| Compound | Space group | System | Functional | Remark | Result | experiment |
|---|---|---|---|---|---|---|
| SrRuP | #129 | -1.6% biaxial strain in the (001) plane | hybrid DFT (HSE06) | without LO-TO splitting | ω_max(Γ) 389 cm⁻¹ | - |
| NaNbS3 | #148 | - | SOGGA11 | - | θ_D from elastic constants 269.5 K | - |
| PdIn2 | #225 | - | DFT (r2SCAN) | - | K_0 90 GPa | - |
| Cd3BiBr2Cl | #6 | - | PET-OMAD-S (machine-learned potential) | - | enthalpy of formation -0.55 eV/atom | - |
| Cd2Zn5O7 | #160 | - | DFT-PBEsol | - | enthalpy of formation -1.30 eV/atom | - |
| BeMgCd2Te2Se2 | #35 | - | r²SCAN+D3(BJ) | - | hole conductivity effective mass (directional harmonic mean) 0.361 m₀; mixing enthalpy with respect to P-42m BeMgCd2Te4 and P-42m BeMgCd2Se4 20.27 meV per atom | - |
| ordered Cd0.25Hg0.75Se0.75Te0.25 | #8 | - | DFT-PBEsol | - | arithmetic mean of the Voigt and Reuss shear moduli 13.58 GPa; isotropic Young's modulus in the Voigt–Reuss–Hill (VRH) scheme 37.19 GPa; highest Γ-point phonon frequency of the simulation cell 177.2 cm⁻¹; isotropic Poisson ratio (VRH) 0.369; longitudinal wave velocity of the polycrystalline aggregate 2.963 km s⁻¹; polycrystalline shear wave velocity 1.351 km s⁻¹ | - |
| In7P6Sb | #160 | +3% shear strain between [1-100] and [11-20] | PET-OMAD-S (machine-learned potential) | - | minimum optical phonon frequency ω_min at the Γ point (imaginary modes negative) 23.14 cm⁻¹ | - |
| BaScCuTe3 | #11 | - | r²SCAN+rVV10 | - | enthalpy of formation -1.35 eV/atom | - |
| Ge2MoSiO6 | #146 | - | DFT (r2SCAN) | - | net magnetic moment μ 0.20 μB per atom | - |
| AlGaSe3 | #9 | - | DFT-PBEsol | - | K_0 25 GPa | - |
| Ge4S3SeTe4 | P3m1 | - | rVV10 | - | V/N 25.8 Å^3/atom | - |
| Tl2TiBr6 | #12 | - | DFT-PBEsol | - | enthalpy of formation -1.18 eV/atom | - |
| SnPbS2 | #164 | - | r²SCAN+rVV10 | - | V/N 25.6 Å^3/atom | - |
| In4Ga2P3As3 | #25 | - | DFT-PBEsol | - | arithmetic mean of the Voigt and Reuss shear moduli 33.35 GPa; isotropic Young's modulus in the Voigt–Reuss–Hill (VRH) scheme 85.36 GPa; isotropic Poisson ratio (VRH) 0.280; Vickers hardness H_V from an empirical formula 5.036 GPa; longitudinal wave velocity of the polycrystalline aggregate 4.625 km s⁻¹ | - |
| K2Mg3GeP4 | #21 | - | DFT (r2SCAN) | doubtful | hole conductivity effective mass (directional harmonic mean) 0.793 m₀ | - |
| ScI3 | R-3 | - | rVV10 | - | calculated E_g 1.79 eV | - |
| ordered Si0.5Ge0.5 | #44 | -1.6% biaxial strain in the (001) plane | hybrid DFT (HSE06) | - | calculated minimum direct band gap 1.068 eV; strain energy 6.428 meV per atom; mean biaxial stress (tension positive) -2.753 GPa | - |
| RbKMgO2 | #107 | on the lattice of RbKCdO2 | hybrid DFT (HSE06) | - | calculated E_g 2.13 eV | - |
| ordered Sc0.25Al0.75N | #38 | -2.4% uniaxial strain along [010] | DD-r²SCANH | - | calculated minimum direct band gap 5.006 eV | - |
| NiCN2 | R-3m | -3% biaxial strain in the (0001) plane | hybrid DFT (HSE06) | - | net magnetic moment μ 0.00 μB per atom | - |
| Ti4In3 | P6/mmm | - | DFT (r2SCAN) | - | enthalpy of formation -0.09 eV/atom | - |
| RbK2TaSe4 | #121 | - | DFT (r2SCAN) | - | V/N 37.6 Å^3/atom | - |
| CuTaO3 | C2/m | - | hybrid DFT (HSE06) | - | calculated E_g 2.98 eV | CuTaO3 (R-3c): band gap = 2.23 eV (powder, diffuse reflectance) |
| ordered MgMnSi0.75Ge0.25 | #107 | - | SCAN | not the ground state | net magnetic moment μ 0.83 μB per atom | - |
| RaGa2H6 | R3m | - | DFT (r2SCAN) | - | enthalpy of formation -0.15 eV/atom | - |
| VTe2 | P-3m1 | +2.4% shear strain between [1-100] and [0001] | HISS | - | calculated E_g 0.00 eV | - |
| K4AgCl5 | #166 | - | SevenNet-l3i5 (machine-learned potential) | without LO-TO splitting | ω_max(Γ) 187 cm⁻¹ | - |
| LaAuO2 | #166 | - | DFT-PBEsol | - | minimum optical phonon frequency ω_min at the Γ point (imaginary modes negative) 82.83 cm⁻¹; ε_∞ (isotropic average) 5.239; polarization-averaged long-wavelength refractive index 2.289; signed birefringence (n_ε − n_ω) -0.032 | - |
| Ba2Zn2OSe2F2 | I4/mmm | - | DFT-PBEsol | - | calculated E_g 1.53 eV | - |
| MgGeTe2 | #166 | - | DFT-PBEsol | - | arithmetic mean of the Voigt and Reuss shear moduli 31.15 GPa; isotropic Young's modulus in the Voigt–Reuss–Hill (VRH) scheme 78.15 GPa; elastic tensor component C11 96.38 GPa; elastic tensor component C12 27.06 GPa; elastic tensor component C13 37.52 GPa | - |
| Au2CrO2 | P-3m1 | on the lattice of Ag2CrO2 | r²SCAN+rVV10 | doubtful | density of states within about 0.2 eV of the Fermi energy 0.351 states/eV per atom | - |